TASK gives MoCl6 (space group P-31m) (at 0.5 GPa) an electron effective mass of 1.26 m₀.
HSE06 gives AgBC4N4 (space group P-43m) (-0.8% uniaxial strain along [001]) an electron effective mass of 2.37 m₀.
MS-PBEl predicts that Al2InB2As5 (space group P1) (ordered P1 structure with 63% unlike-atom pairs) has an electron effective mass of 0.38 m₀.
PBEsol predicts that ilmenite-type zinc metatitanate (under biaxial strain of +3% in the (0001) plane, other dimensions fixed) has an electron effective mass of 3.26 m₀.
r2SCAN predicts that zinc-blende CdSe (space group F-43m) has an electron effective mass of 0.09 m₀. In experiments on CdSe (F-43m), the electron mass is 0.119 m_e (film, doped, 10.5 nm, 4.2 K, cyclotron resonance).
PBEsol predicts that Sc2MgSiN4 (space group I-42m) (lattice parameters set to MgGa2SiN4 values) has an electron effective mass of 0.71 m₀.
PBEsol gives BiInLi2Cl6 (space group R-3) an electron effective mass of 0.72 m₀.
r²SCAN+D4 gives CaCsP (space group P4/nmm) an electron effective mass of 0.55 m₀.
r2SCAN gives Hf2BiScBa2O9 (space group Cmmm) an electron effective mass of 0.66 m₀.
PBEsol predicts that K4Cs2I5Br (space group Amm2) (under +1.8% shear between [001] and [010]) has an electron effective mass of 0.35 m₀.
LDA predicts that AlGa4In3P8 (space group Pm) (under +4.5% shear between [100] and [010]) has an electron effective mass of 0.11 m₀.
SCAN+rVV10 gives C2Cl4N3P (space group Cmcm) (+1% biaxial strain in the (001) plane) (remark: doubtful) an electron effective mass of 5.16 m₀.
r2SCAN predicts that 15R-zinc sulfide (under uniaxial strain of +1.5% in the [0001] direction, other dimensions fixed) has an electron effective mass of 0.19 m₀. When unstrained ZnS (phase not stated) is measured, the electron mass is 0.28 m_e (at Γ).
HSE06 gives Sr4Li4As3P (space group Pm) (at 3 GPa) an electron effective mass of 0.47 m₀.
MGGAC predicts that NbRb3Se3Te (space group Cmc2_1) (ordered Cm structure with 40% unlike-atom pairs) has an electron effective mass of 1.20 m₀.
PBEsol predicts that Al4CoMnO8 (space group F-43m) (remark: not the ground state) has an electron effective mass of 3.51 m₀.